With PBE, we obtain for O₆V₂Zn [C2] a direction-averaged hole mass mh (harmonic mean) of 2.535 m_0.

Calculations on AsClMg₂ [P3m1] (+2.4% biaxial strain parallel to (0001), zero out-of-plane strain) with PBE yield a strain energy of 7.922 meV atom⁻¹ and a mean in-plane stress (negative in compression) of 2.372 GPa.

Calculations on GeHfO₄ [P4̄m2] with PBEsol (remark: doubtful) yield a lowest optical phonon frequency at Γ (imaginary shown as negative) of -89.94 cm⁻¹, a one-third of the trace of the high-frequency dielectric tensor of 5.798 and a directionally averaged long-wavelength refractive index of 2.408.

Calculations on ordered MgS₀.₅Se₀.₅ [R3̄m] (+1.2% biaxial strain parallel to (112̄0)) with mBJ yield a direction-averaged hole mass mh (harmonic mean) of 0.509 m_0.

Calculations on Al₂LaO₆Y [I4̄2m] (+0.5% axial strain in the [001] direction) with PBEsol yield a cell volume per atom of 10.4 A^3/atom.

Calculations on Al₂MgO₄ spinel [Fd3̄m] (-0.5% biaxial strain parallel to (001)) with PBEsol yield a lowest optical phonon frequency at Γ (imaginary shown as negative) of 253.1 cm⁻¹, a one-third of the trace of the high-frequency dielectric tensor of 3.080, a directionally averaged long-wavelength refractive index of 1.755 and a double refraction (ne − no) of 0.000. When unstrained Al2MgO4 (Fd-3m) is measured, the electronic permittivity is 2.77 (300 K, infrared reflectance) and the refractive index is 1.72 (mean index).

With AM05, we obtain for ordered CuIn₀.₅Ga₀.₅O₂ [C2/m] a me* of 0.46 m_0.

With PBEsol, we obtain for HfN₄Si₂ [Pm] (at p = 10 GPa) (remark: doubtful) a me* of 0.82 m_0.

Calculations on In2GaP3 [Imm2] with PET-MAD-S 1.6 (machine-learned potential) yield a bulk modulus of 69 GPa.

Calculations on S₄Se₃Zn₇ [R3m] (+1.6% biaxial strain parallel to (0001)) with r2SCAN yield a cell volume per atom of 21.4 A^3/atom.

With PBE, we obtain for ordered Ga₀.₈Al₀.₂P [I4̄m2] a cell volume per atom of 20.9 A^3/atom.

Calculations on ordered LuSc₀.₅In₀.₅N₂ [I4̄m2] (-0.75% biaxial strain parallel to (110)) with MACE-MPA-0 (machine-learned potential) yield a cell volume per atom of 12.5 A^3/atom.

Calculations on F₃LiTa [R3̄] with PBEsol yield a theoretical band-gap energy of 0.39 eV.

Calculations on ordered Sb₂Se₁.₅Te₁.₅ [Pmn2₁] (-1% biaxial strain parallel to (010)) with HSE06@PBE yield a theoretical Eg^dir of 0.739 eV.

Calculations on CSi9 [I-4] with HSE03 yield a theoretical Eg^dir of 1.548 eV.

With r2SCAN, we obtain for 4H-GeC [P63mc] (-1% biaxial strain in the (0001) plane) (remark: without LO-TO splitting) a maximum zone-center phonon frequency (no LO-TO splitting) of 792 cm⁻¹.

With PET-OMAD-S+D3(BJ) (machine-learned potential), we obtain for chalcopyrite CuGaSe₂ [I4̄2d] (+3% biaxial strain parallel to (001), zero out-of-plane strain) (remark: without LO-TO splitting) a maximum zone-center phonon frequency (no LO-TO splitting) of 228 cm⁻¹. Experimentally, unstrained CuGaSe2 (I-42d) has a highest zone-centre phonon of 257 cm⁻¹ (polarised infrared reflectivity).

Calculations on Ba₂F₁₂TaY [C222] (+2% axial strain in the [010] direction) with PBEsol yield a strain energy of 0.700 meV atom⁻¹ and a longitudinal stress in uniaxial tension (+) or compression (−) of 0.738 GPa.

Calculations on ordered Ga₀.₆Al₀.₄P₀.₂As₀.₈ [R3m] with TPSS yield a theoretical band-gap energy of 1.02 eV.

Calculations on rutile GeO₂ [P4₂/mnm] with r2SCAN (remark: doubtful: it includes the strain energy of another functional's geometry) yield an energy per atom referenced to the P3221 structure of -91.84 meV atom⁻¹.

Calculations on N₂OTi₂ [Cmc2₁] with r2SCAN (remark: doubtful) yield a direction-averaged hole mass mh (harmonic mean) of 1.883 m_0.

With r2SCAN, we obtain for NaI [Fm-3m] (-4.5% uniaxial strain along [111]) a me* of 0.28 m_0.

Calculations on ordered W₀.₅Mo₀.₅S₃ [P4/mmm] with LDA yield an E_f of -0.13 eV/atom.

Calculations on layered perovskite O₄Sr₂Ti (-0.75% biaxial strain parallel to (100)) with r2SCAN yield a cell volume per atom of 13.5 A^3/atom. Experimentally, unstrained O4Sr2Ti (I4/mmm) has a volume of 13.58 Å³/atom (diffraction).